With DFT-PBE, we obtain for Cs2AuBr4 (#139) a calculated VBM–CBM gap of 0.00 eV.

With LAK, we obtain for LaAsTe (#62) (+3.6% (001) biaxial strain, out-of-plane dimension fixed) a calculated VBM–CBM gap of 0.21 eV.

With B3LYP, we obtain for tetragonal PbTiO3 a calculated VBM–CBM gap of 3.24 eV.

Calculations on ZnTiWO6 (#8) (uniaxial strain ∥ [100]: +2%) with AM05 yield a calculated VBM–CBM gap of 2.67 eV.

With DFT-HSE06, we obtain for FeCr2O4 (Fd-3m) a calculated VBM–CBM gap of 0.00 eV. Experiment gives FeCr2O4 (Fddd) a band gap of 2.5 eV (single crystal, 10 K, optical conductivity onset from reflectivity).

With DFT-HSE06, we obtain for CrWN2 (#166) (in the CrNbN2 lattice) a calculated VBM–CBM gap of 0.00 eV.

With DFT-HSE06, we obtain for Zr2CS2 (#139) a calculated VBM–CBM gap of 0.00 eV.

With r2SCAN0, we obtain for RuP2 (Pnnm) (on the lattice of RuAs2) a calculated VBM–CBM gap of 1.92 eV. As measured, unstrained RuP2 (Pnnm) has an optical gap of 0.8 eV (298 K).